DFT results

Task: estimate the hybrid DFT (HSE06) result for the Fe₄Co₃ (0001) surface [R-3m] (d_slab = 5.7 Å).
Answer: electron work function 4.0 eV

Q: What does DFT (PBEsol) give for MgZnGa [P-6m2]?
A: The min. optical phonon freq. at Γ (imag. as negative) is 79.93 1/cm.

Task: estimate the hybrid DFT (HSE06) result for La₂PdAgGe₂ [P-6m2].
Answer: DOS within ~0.2 eV of EF 0.349 states/eV per atom

Task: estimate the DFT (PBEsol) result for a Hf atom occupying a vanadium lattice site (Hf_V) in Cs₂KVCl₆ [Fm-3m] (1-in-4 replacement).
Answer: spin polarization P close to the Fermi level 100 %, cell spin magnetic moment 7 μ_B and max. atomic spin moment ms 2.103 μ_B

Task: estimate the r2SCAN+rVV10 result for a Co atom occupying a Cr lattice site (Co_Cr) (site 1 of 2) in HfNb₂Cr₂N₅ [R3m] (1-in-8 replacement) (remark: doubtful: it includes the strain energy of another functional's geometry).
Answer: substitution energy 0.8 eV

Task: estimate the hybrid DFT (HSE06) result for neutral interstitial Pt (Ptᵢ) in Ba₂IrPt₃Ge₄ [P-4m2] (30-site supercell, all Δμ = 0 relative to the elemental phases) (remark: doubtful: it includes the strain energy of another functional's geometry).
Answer: ΔEf 0.7 eV

Q: What does DFT (r2SCAN) give for MnGaGe [I4/mmm]?
A: The magnetic moment per atom is 1.0 μ_B/atom.
When MnGaGe (P4/nmm) is measured, the saturation moment per atom is 0.5533 μB (4.2 K, saturation magnetization).

Q: What does HISS give for a film with its surfaces parallel to the (110) planes of Rh₅Ni (~8 Å slab cut parallel to {100} of the cubic parent structure, with Co occupying the outermost Ni sites)?
A: The calculated energy gap is 0.0 eV.